Computed values

With PET-MAD-S 1.6 (machine-learned potential), we obtain for cubic BeY3PS4 in P-43m (-4.5% biaxial strain parallel to (001)) a volume of 22.0 Å³ per atom.
Calculations on tetragonal Sr2TiMnO6 in P4/mmm with PET-OMat-S (machine-learned potential) (remark: not the ground state) yield a lowest optical phonon at the zone centre (negative if imaginary) of -33.62 cm⁻¹.
Calculations on CuTlSe2 in I-42d with r2SCAN meta-GGA yield a volume of 25.7 Å³ per atom. As measured, it has a volume of 24.81 Å³/atom (diffraction).
With r2SCAN meta-GGA, we obtain for rhombohedral aluminium selenide in R3 (+0.75% biaxial strain parallel to (0001)) a hole mass (harmonic mean over directions) of 1.318 m_e, an energy relative to the unstrained cell of 0.883 meV/atom and a mean in-plane stress, positive in tension of 0.755 GPa.
With EAM (force field), we obtain for L12 Ni3Fe in Pm-3m (-0.5% uniaxial strain along [001]) an energy relative to the unstrained cell of 0.189 meV/atom and a uniaxial stress, positive in tension of -1.164 GPa.
Calculations on hexagonal TiWN2 in P-6m2 (7.5 GPa) with DFT (PBEsol) yield a lattice constant a of 2.849 Å, a lattice constant c of 5.375 Å, a density of 11.42 g/cm³, a mean distance to the nearest neighbour of 2.117 Å and a mean distance from the Ti site to its 6 nearest neighbours of 2.138 Å.
Calculations on orthorhombic HfTiSe4 in Cmmm (under uniaxial strain of +3% in the [100] direction) with DFT (PBEsol) yield a volume of 24.1 Å³ per atom.
Calculations on CaHgGeSb2 in P-6m2 (-0.8% biaxial strain in the (0001) plane) with PET-OMAD-S (machine-learned potential) yield an energy relative to the unstrained cell of 0.957 meV/atom and a mean in-plane stress, positive in tension of -0.668 GPa.
Calculations on tetragonal Sr2BiVO6 in P4/mmm with DFT (PBEsol) (remark: not the ground state) yield a density of states within about 0.2 eV of the Fermi level of 0.269 states/eV per atom, a spin polarisation near the Fermi level of 68.76 % and a largest spin moment on one atom of 0.814 μB.
Calculations on Ca3PbO in Pm-3m (on the lattice of Ba3PbO) with DFT (PBEsol) yield a mean distance to the nearest neighbour of 2.930 Å and a mean distance from the Ca site to its 2 nearest neighbours of 2.705 Å.
With SevenNet-0 (machine-learned potential), we obtain for hexagonal PbTaTe3 in P63/mmc (remark: doubtful: it relaxed to a cell whose proportions differ from the given one's by over 8%) a volume of 30.2 Å³ per atom.
With PBE+D3(BJ), we obtain for Sn2S3Se in P2/m a formation energy of -0.50 eV per atom.
With PET-OMat-S (machine-learned potential), we obtain for CuPt-ordered GaAlAs2 in R3m a bulk modulus of 63 GPa.
With GLLB-SC, we obtain for pyrite-type ruthenium disulphide (6 GPa) an electron effective mass of 0.41 electron masses.
Calculations on trigonal YScAl2O6 in P-3m1 (lattice parameters set to YLuAl2O6 values) with DFT (PBE) yield an electron effective mass of 0.40 electron masses.
With revPBE, we obtain for trigonal RuCo2Ag in P3m1 a calculated band gap of 0.00 eV.